MgAl in P4/mmm by r²SCAN (remark: without LO-TO splitting) → highest phonon wavenumber at q = 0 (without LO–TO splitting) 291 cm-1
intermetallic TiMoCo₄ in F4̄3m by MACE-MPA-0 (machine-learned potential) (remark: without LO-TO splitting) → highest phonon wavenumber at q = 0 (without LO–TO splitting) 312 cm-1
tantalum niobium carbide TaNbC₂ in P6̄m2 by SevenNet-0 (machine-learned potential) (remark: without LO-TO splitting) → highest phonon wavenumber at q = 0 (without LO–TO splitting) 589 cm-1
intermetallic NdAuPb in P3̄m1 by SevenNet-0 (machine-learned potential) (remark: without LO-TO splitting) → highest phonon wavenumber at q = 0 (without LO–TO splitting) 122 cm-1
CaF2 in Fm-3m, +2% biaxial strain in the (001) plane by SevenNet-0+D3(BJ) (machine-learned potential) (remark: without LO-TO splitting) → highest phonon wavenumber at q = 0 (without LO–TO splitting) 310 cm-1 [lab value: unstrained CaF2 (fluorite, Fm-3m): highest zone-centre phonon 320 cm⁻¹ (Raman spectroscopy)]
intermetallic NbCu in P4/mmm by PET-OMAD-S (machine-learned potential) (remark: without LO-TO splitting) → highest phonon wavenumber at q = 0 (without LO–TO splitting) 235 cm-1
GaAlNP in P3m1 by PET-OMat-S (machine-learned potential) (remark: without LO-TO splitting) → highest phonon wavenumber at q = 0 (without LO–TO splitting) 673 cm-1
Pb2Zn2STe3 in Pm by PET-OMAD-S (machine-learned potential) (remark: without LO-TO splitting) → highest phonon wavenumber at q = 0 (without LO–TO splitting) 259 cm-1
thortveitite-type Mg₂As₂O₇ by PET-OMat-S (machine-learned potential) (remark: without LO-TO splitting) → highest phonon wavenumber at q = 0 (without LO–TO splitting) 948 cm-1 [lab value: highest zone-centre phonon 1006 cm⁻¹ (powder, highest infrared absorption maximum)]
palladium indium antimonide Pd₂InSb in Pmma by MACE-MPA-0 (machine-learned potential) (remark: without LO-TO splitting) → highest phonon wavenumber at q = 0 (without LO–TO splitting) 180 cm-1
fluorite TiO₂ by rigid-ion Morse (force field) (remark: without LO-TO splitting) → highest phonon wavenumber at q = 0 (without LO–TO splitting) 678 cm-1 [lab value: TiO2 (rutile, P42/mnm): highest zone-centre phonon 24.78 THz (B2g mode, Raman scattering)]
gallium aluminum phosphide GaAlP₂ in P4̄m2, (001) biaxial strain, ε = +1% by GGA-PBE (remark: without LO-TO splitting) → highest phonon wavenumber at q = 0 (without LO–TO splitting) 434 cm-1